Within PBE0, rock-salt barium selenide is found to have a computed direct band gap of 3.809 eV. When it is measured, the smallest direct gap is 3.66 eV (NaCl type, single crystal, 2 K, direct gap at X point).

Within DFT-r2SCAN, Sc₂PCl [Fmmm, No. 69] (P = 3 GPa) is found to have an electronic density of states near the Fermi level (within about 0.2 eV) of 0.634 states/eV per atom.

Within DFT-r2SCAN, LiFeBO3 [Cc] is found to have a highest spin moment of any atom of 3.630 μB.

Within DFT-PBE, BaSi (barium monosilicide) [Cmcm, No. 63] (+3% (001) biaxial strain) is found to have a V/N of 33 Å³ per atom. Experiment gives unstrained BaSi (Cmcm) a volume of 30.97 Å³/atom (diffraction).

Within DFT-r2SCAN, Li5V2Fe5O12 [C2] is found to have a highest spin moment of any atom of 4.080 μB.

Within DFT-PBE, BaCuB2O5 [C2] is found to have a minimum first-shell distance around Cu of 1.943 Å and a longest center-to-vertex distance in the Cu coordination polyhedron of 1.971 Å.

Within PET-OMAD-S+D3(BJ) (machine-learned potential), ordered In₀.₂₅Al₀.₇₅As₀.₅P₀.₅ [C2, No. 5] is found to have a formation energy of -0.4 eV per atom.

Within DFT-PBEsol, CaPbSn2O6 [P4mm] is found to have a V/N of 14 Å³ per atom.